Computed values

With GGA-PBEsol, we obtain for Co<sub>8</sub>Ge (I4/mmm) a volume of 10.7 Å³ per atom. Calculations on SrTa2O6 (P-31m) (+2.4% biaxial strain in the (10-10) plane) with MS0 yield a volume of 15.0 Å³ per atom. In experiments on unstrained SrTa2O6 (Pnma), the volume is 13.12 Å³/atom (diffraction). With r²SCAN, we obtain for Au<sub>2</sub>KO<sub>4</sub>P (I-42m) a volume of 14.5 Å³ per atom. With GGA-PBEsol, we obtain for Rb3KZn2Pb2 (Pm) a bulk modulus of 13 GPa. With GGA-PBEsol, we obtain for BaCrO<sub>4</sub> (I4<sub>1</sub>/a) an energy of formation of -2.47 eV per atom. Experiment gives BaCrO4 (Pnma) a formation enthalpy of -1446 kJ/mol (298 K). With DFT-LDA, we obtain for Al<sub>3</sub>Co (P6<sub>3</sub>/mmc) a volume of 13.4 Å³ per atom. Calculations on TiCo6Al6 (Immm) (-2% biaxial strain in the (001) plane) with GGA-PBEsol yield a lattice constant a of 4.766 Å, a lattice constant b of 7.827 Å, a lattice constant c of 8.479 Å, a density of 5.915 g/cm³, a mean distance to the nearest neighbour of 2.418 Å and a shortest distance from Ti to its first shell of neighbours of 2.590 Å. With SG4, we obtain for B<sub>6</sub>Ta<sub>5</sub>Zr (C2/m) (biaxial ε<sub>∥</sub> = +1%, (001) plane) a density of states within about 0.4 eV of the Fermi level of 0.210 states/eV per atom, an energy relative to the unstrained cell of 3.583 meV/atom and a mean in-plane stress, positive in tension of 4.804 GPa.